Calculated properties

At the LDA (VWN) level, D03 Fe₃Ga (opposite spins on successive (110) layers) (remark: doubtful: it includes the strain energy of another functional's geometry) shows an energy relative to the ferromagnetically initialized state of 65.03 meV per Fe atom.
Measurements on InAs (wurtzite, P63mc) find a band gap of 0.44 eV (nanostructure, 300 K, polarized photocurrent spectroscopy). According to HSE06 hybrid DFT, wurtzite InAs [P63mc] (-2% biaxial strain in the (0001) plane) has a calculated lowest direct bandgap of 0.538 eV.
Experimentally, unstrained Te (hexagonal, P3121) has a band gap of 0.33 eV. According to HSE06 hybrid DFT, trigonal tellurium (+2% (0001) biaxial strain, out-of-plane dimension fixed) has a calculated energy gap of 0.73 eV.
According to DFT (PBE), rhombohedral AsHgSe₂ [R-3m] has an E_f of -0.05 eV/atom.
At the r2SCAN meta-GGA level, hexagonal ordered In₀.₅Al₀.₅N [P-6m2] shows a volume per atom of 12.6 Å³ per atom.
According to r2SCAN meta-GGA, monoclinic GeMg₂O₆Sn [Cc] (+1.5% (100) biaxial strain, out-of-plane dimension fixed) has a hole eff. mass (directional harmonic avg.) of 5.235 m0, an E(ε) − E(0) of 2.899 meV atom⁻¹ and an average of the two in-plane principal stresses (tension taken as positive) of 2.763 GPa.
According to DFT (PBE), cubic BaO₃Ta [Pm-3m] has an a of 4.117 Å, a density ρ of 8.714 g cm⁻³ and a ⟨d_NN⟩ of 2.229 Å.
According to DFT (PBEsol), wurtzite gallium antimonide (-1.5% strain applied along the [11-20] axis) has an E(ε) − E(0) of 1.757 meV atom⁻¹ and a σ (uniaxial, tension positive) of -1.289 GPa.
According to r2SCAN meta-GGA, tetragonal HfO₈TiZr₂ [I-42m] (+1.5% strain applied along the [110] axis) has a hole eff. mass (directional harmonic avg.) of 1.735 m0, an E(ε) − E(0) of -0.190 meV atom⁻¹ and a σ (uniaxial, tension positive) of -0.066 GPa.
According to SevenNet-0 (machine-learned potential), orthorhombic MoPt₂Y [Amm2] (remark: doubtful: it relaxed to a cell whose proportions differ from the given one's by over 8%; without LO-TO splitting) has a maximum zone-center phonon frequency (no LO-TO splitting) of 191 1/cm.
According to rev-vdW-DF2, monoclinic HfPtS₄ [P2/m] (+1.6% strain applied along the [001] axis) has an electron band mass of 0.41 m0.
According to r2SCAN meta-GGA, CdCu3O4 [Pm] (remark: doubtful: it includes the strain energy of another functional's geometry) has an E_f of -0.65 eV/atom.